First-principles data

YSc6InN8 (C2/m) (at 6 GPa) was studied in DFT-PBE, where its cell volume per atom equals 11.8 Å³/atom.
sodium chloride (pressure: 4 GPa) was studied in PET-OMat-S+D3(BJ) (machine-learned potential), where its cell volume per atom equals 19.4 Å³/atom. Measurements on NaCl (Fm-3m) at ambient pressure find a volume of 22.43 Å³/atom (298 K, diffraction).
Within DFT (r2SCAN), hcp rhodium metal (P63/mmc, No. 194) (pressure: 4.5 GPa) is found to have a cell volume per atom of 13.6 Å³/atom. In experiments on Rh (Fm-3m) at ambient pressure, the volume is 13.75 Å³/atom (diffraction).
yttrium tantalate (P21, No. 4) ((001)-plane biaxial strain: +1.6%) was studied in DFT-PBE, where its cell volume per atom equals 12.4 Å³/atom. As measured, unstrained YTaO4 (P2/c) has a volume of 12.22 Å³/atom (diffraction).
Within PBE+D3(BJ), ordered WS1.5Te0.5 (P3m1, No. 156) is found to have a cell volume per atom of 18.9 Å³/atom.
brookite titanium dioxide (Pbca, No. 61) (uniaxially strained by -0.5% along [010]) was studied in DFT-PBE, where its cell volume per atom equals 11.0 Å³/atom. Measurements on unstrained TiO2 (Pbca) find a volume of 10.72 Å³/atom (diffraction).
Ge7C (P3m1) was studied in DFT-PBEsol, where its cell volume per atom equals 20.1 Å³/atom.
Within DFT-PBEsol, HfZr2N3 (P-6m2, No. 187) is found to have a cell volume per atom of 11.6 Å³/atom.
Sc2InGaO6 (P-3m1) (-2% biaxial strain in the (0001) plane) was studied in DFT (LDA), where its cell volume per atom equals 11.4 Å³/atom.
ScBi2AlO6 (R3, No. 146) ((0001)-plane biaxial strain: +3%) was studied in SCAN, where its cell volume per atom equals 12.9 Å³/atom.
Sr5Fe2CrO10 (Fmm2, No. 42) was studied in PBE+U, where its cell volume per atom equals 15.0 Å³/atom.
Within MACE-MPA-0 (machine-learned potential), β-lithium aluminide (Fd-3m, No. 227) is found to have a cell volume per atom of 15.9 Å³/atom.
InN (F-43m) (-2% biaxial strain in the (001) plane) was studied in GFN1-xTB (tight binding), where its cell volume per atom equals 17.1 Å³/atom. When unstrained InN (P63mc) is measured, the volume is 15.39 Å³/atom (diffraction).
Within DFT-PBE, Zn4SSeTe2 (P3m1, No. 156) is found to have a cell volume per atom of 25.6 Å³/atom.
Zr3GeO8 (Immm, No. 71) (uniaxially strained by -2% along [010]) was studied in DFT-PBE, where its cell volume per atom equals 12.1 Å³/atom. In experiments on unstrained Zr3GeO8 (I-42m), the volume is 10.91 Å³/atom (diffraction).
ordered W0.75Mo0.25O3 (P4/mmm, No. 123) ((110)-plane biaxial strain: +1.2%) was studied in SevenNet-0 (machine-learned potential), where its cell volume per atom equals 14.6 Å³/atom.
ordered Ge0.5Si2.5N4 (R-3m, No. 166) (pressure: 6 GPa) was studied in GFN1-xTB (tight binding), where its cell volume per atom equals 9.0 Å³/atom.
NbNiSi (F-43m, No. 216) ((111)-plane biaxial strain: -2.25%) was studied in DFT (LDA), where its cell volume per atom equals 14.1 Å³/atom.
In2GaAlSe6 (Cm, No. 8) was studied in MACE-MPA-0 (machine-learned potential), where its cell volume per atom equals 25.4 Å³/atom.
TaWN2 (Pmm2) was studied in PET-OMat-S (machine-learned potential), where its cell volume per atom equals 10.7 Å³/atom.
AlBr3 (R-3) was studied in rev-vdW-DF2, where its cell volume per atom equals 27.0 Å³/atom. In the lab, AlBr3 (P21/c) shows a volume of 33.86 Å³/atom (diffraction).
MgAl2SiO6 (P-3m1) (+3% biaxial strain in the (0001) plane) was studied in PBE+D3(BJ), where its cell volume per atom equals 10.5 Å³/atom.
ordered K1.5Li0.5O (Pn-3m, No. 224) (pressure: 4 GPa) was studied in DFT-PBEsol, where its cell volume per atom equals 17.2 Å³/atom.
ZrSnO4 (P-4m2) was studied in revPBE, where its cell volume per atom equals 12.0 Å³/atom.
Within GFN1-xTB (tight binding), ordered Ga0.4Al0.6As (I-4m2, No. 119) ((001)-plane biaxial strain: +1.6%) is found to have a cell volume per atom of 22.9 Å³/atom.
Within DFT-PBEsol, zinc telluride (Cmcm, No. 63) is found to have a cell volume per atom of 22.9 Å³/atom. Experiment gives ZnTe (F-43m) a volume of 28.22 Å³/atom (diffraction).
GaAl2BP4 (Pm, No. 6) ((001)-plane biaxial strain: +1%) was studied in GFN1-xTB (tight binding), where its cell volume per atom equals 19.4 Å³/atom.
ordered InP0.8As0.2 (R3m, No. 160) ((0001)-plane biaxial strain: -3%) was studied in PBE+D3, where its cell volume per atom equals 25.6 Å³/atom.
wurtzite copper iodide (P63mc, No. 186) was studied in r2SCAN+D3(BJ) (remark: doubtful), where its cell volume per atom equals 26.7 Å³/atom. Experiment gives it a volume of 28.51 Å³/atom (diffraction).
rock-salt lithium chloride was studied in PET-MAD-S 1.6 (machine-learned potential), where its cell volume per atom equals 16.8 Å³/atom. In experiments on LiCl (Fm-3m), the volume is 17.00 Å³/atom (diffraction).
CoVO2F4 (P31, No. 144) was studied in PBE+U, where its cell volume per atom equals 13.5 Å³/atom.
CrMnTe2 (P-3m1) was studied in DFT-PBEsol, where its cell volume per atom equals 20.8 Å³/atom.